Zr4AsTe5 in P3m1 was studied in r2SCAN+rVV10, where its cell volume per atom equals 27.3 Å3/atom.

Within HSE, tetragonal F2Sr2Te in I4/mmm is found to have a cell volume per atom of 22.9 Å3/atom.

Within r²SCAN, K2Zn6O7 in Pnnm (no spin) is found to have a cell volume per atom of 13.1 Å3/atom. In experiments on K2Zn6O7 (P42nm), the volume is 13.20 Å³/atom (diffraction).

rhombohedral O6ScY3 in R-3 was studied in HSE, where its cell volume per atom equals 14.0 Å3/atom.

Within r²SCAN, tetragonal Cd2Pt3 in P4/m is found to have a cell volume per atom of 16.6 Å3/atom.

monoclinic Ca2Ni3O8 in C2/m was studied in r²SCAN, where its cell volume per atom equals 11.0 Å3/atom.

rhombohedral lithium antimonate (LiSbO3) in R-3 was studied in optB86b-vdW, where its cell volume per atom equals 11.5 Å3/atom. As measured, LiSbO3 (Pnna) has a volume of 10.78 Å³/atom (diffraction).

Within r2SCAN+rVV10, trigonal ordered CdTe0.5S0.5 in P3m1 is found to have a cell volume per atom of 29.6 Å3/atom.

orthorhombic Sr2Ge in Pnma was studied in optB86b-vdW, where its cell volume per atom equals 32.8 Å3/atom. Experimentally, it has a volume of 33.67 Å³/atom (diffraction).

cubic CaFe3O12Ti4 in Im-3 was studied in r2SCAN+U, where its cell volume per atom equals 10.5 Å3/atom.

orthorhombic Cu2Te3 in Pmma was studied in r²SCAN, where its cell volume per atom equals 25.1 Å3/atom.

Within r2SCAN+rVV10, α-silicon nitride in P31c is found to have a cell volume per atom of 10.4 Å3/atom. In the lab, it shows a volume of 10.49 Å³/atom (diffraction).

triclinic O8Sb3Ta in P-1 was studied in r²SCAN, where its cell volume per atom equals 13.3 Å3/atom.

Within r2SCAN+rVV10, double perovskite strontium yttrium tantalate is found to have a cell volume per atom of 14.0 Å3/atom. As measured, Sr2YTaO6 (P21/c) has a volume of 14.04 Å³/atom (293 K, diffraction).

trigonal BiMg3Sb in P3m1 was studied in r²SCAN, where its cell volume per atom equals 27.0 Å3/atom.

Within r²SCAN, Y2Pt2O7 in Fd-3m is found to have a cell volume per atom of 12.0 Å3/atom.